Compound; Space group; System; Theory; Remark; Mean atomic volume [A^3/atom]; experiment
InVN2Cl2; Cm, monoclinic; -; DFT (LDA); -; 17; -
pyrochlore In2Ge2O7; -; +2.4% strain applied along the [111] axis; MACE-MPA-0 (machine-learned potential); -; 11; unstrained In2Ge2O7 (C2/m): volume = 12.73 Å³/atom (300 K, diffraction)
CrMoN2; P3m1, trigonal; P3m1 configuration, 12% heteroatomic pairs; DFT-PBE; doubtful; 9; -
Ge5Si3; P3m1; -; AM05; -; 22; -
β-cristobalite SiO2; I-42d, tetragonal; at 7.5 gigapascals; PET-OMat-S (machine-learned potential); -; 12; SiO2 (P3221) at ambient pressure: volume = 12.56 Å³/atom (diffraction)
Zr2TiC; P63/mmc, hexagonal; -; DFT-PBEsol; -; 17; -
CuFeHf2O6; R3, rhombohedral; -; DFT-PBE; -; 12; -
Sn7Si; P3m1, trigonal; (0001)-plane biaxial strain: +0.75%; DFT (LDA); -; 31; -
β-cristobalite-type GeO2; I-42d, tetragonal; -; MACE-MPA-0+D3(BJ) (machine-learned potential); -; 16; GeO2 (P42/mnm): volume = 9.26 Å³/atom (diffraction)
4H-Ag; P63/mmc; +1.2% biaxial strain in the (0001) plane; PET-OMat-S (machine-learned potential); -; 18; unstrained Ag (P63/mmc): volume = 18.04 Å³/atom (diffraction)
rock-salt CsF; Fm-3m; -; PBE+SOC; -; 28; volume = 27.11 Å³/atom (diffraction)
Sc3B5N8; P3m1, trigonal; -; PBE+D3(BJ); -; 10; -